{"compound": "Ge4 Si4 Ti3 Zr1", "space_group": "#5", "method": "r²SCAN", "average volume per atom [A^3/atom]": 15.6}
{"compound": "Ge1 Ni3 Pt1 Si3", "space_group": "#6", "method": "GGA-PBEsol", "average volume per atom [A^3/atom]": 12.9}
{"compound": "S3 Se3 Sn2 W1", "space_group": "#156", "method": "rev-vdW-DF2", "density of states within about 0.2 eV of the Fermi energy [states/eV per atom]": 0.212}
{"compound": "beta-Sn3N4", "space_group": "P63/m", "method": "r²SCAN", "Voigt–Reuss–Hill shear modulus [GPa]": 38.36, "Hill-averaged Young's modulus [GPa]": 104.5, "elastic constant C11 [GPa]": 165.4, "elastic constant C12 [GPa]": 112.9, "elastic constant C13 [GPa]": 77.96, "observed": "Sn3N4 (γ, spinel, Fd-3m): shear modulus 64 GPa (nanoindentation)"}
{"compound": "WMoS3Se", "space_group": "Cm", "method": "PBE+D3(BJ)", "formation energy per atom [eV per atom]": -0.88}
{"compound": "Pd2Ni6Ge7Si", "space_group": "Pm", "system": "+0.5% biaxial strain in the (001) plane", "method": "r²SCAN", "density of states within about 0.4 eV of the Fermi energy [states/eV per atom]": 0.291, "E(ε) − E(0) [meV per atom]": 0.385, "mean in-plane stress σ_∥ (positive = tensile) [GPa]": 1.147}
{"compound": "Ag3AuCu2Sn2", "space_group": "Amm2", "system": "at 15 GPa", "method": "GGA-PBEsol", "a-axis lattice constant [angstrom]": 4.471, "b-axis lattice constant [angstrom]": 5.684, "lattice parameter c [angstrom]": 9.609, "ρ [g/cc]": 12.04, "mean nearest-neighbour distance [angstrom]": 2.716, "shortest center-to-vertex distance in the Ag coordination polyhedron [angstrom]": 2.716}
{"compound": "O3 Si1 Zn1", "space_group": "#72", "system": "-2.25% biaxial strain parallel to (001)", "method": "GGA-PBE", "a-axis lattice constant [angstrom]": 9.257, "b-axis lattice constant [angstrom]": 10.77, "lattice parameter c [angstrom]": 5.630, "ρ [g/cc]": 3.350, "mean nearest-neighbour distance [angstrom]": 1.694, "shortest center-to-vertex distance in the O coordination polyhedron [angstrom]": 1.626, "observed": "unstrained O3 Si1 Zn1 (amorphous): density 3.86 g/cm³ (glass)"}
{"compound": "Lu1 O3 Y1", "space_group": "#156", "system": "(0001) biaxial strain, ε_∥ = -3%, ε_⊥ = 0", "method": "PBE0@PBE", "theoretical band gap [eV]": 7.05}
{"compound": "C1 Hf4 N3", "space_group": "#221", "method": "GGA-PBEsol", "density of states within about 0.2 eV of the Fermi energy [states/eV per atom]": 0.265}
{"compound": "LuTaO4", "space_group": "P-4m2", "method": "r²SCAN", "average volume per atom [A^3/atom]": 11.2, "observed": "LuTaO4 (P2/c): volume 11.92 Å³/atom (diffraction)"}
{"compound": "cubic CsHgCl3", "space_group": "Pm-3m", "system": "+1.5% uniaxial strain along [110]", "method": "PBEsol+D3", "theoretical band gap [eV]": 0.00}
{"compound": "ordered Si0.5Ge0.5", "space_group": "#1", "method": "SevenNet-0 (machine-learned potential)", "remark": "doubtful", "lowest zone-center optical phonon frequency (negative if imaginary) [cm⁻¹]": 93.40}
{"compound": "Hf1 N2 Nb1", "space_group": "#12", "system": "R-3m-type ordering", "method": "r2SCAN+rVV10", "density of states within about 0.4 eV of the Fermi energy [states/eV per atom]": 0.319}
{"compound": "Ge4 O12 Ti1 Zr1", "space_group": "#5", "method": "GGA-PBE", "average volume per atom [A^3/atom]": 14.1}
{"compound": "Co6 Ge6 Hf1", "space_group": "#191", "system": "+2.4% biaxial strain parallel to (0001)", "method": "DFT-LDA", "density of states within about 0.4 eV of the Fermi energy [states/eV per atom]": 0.733}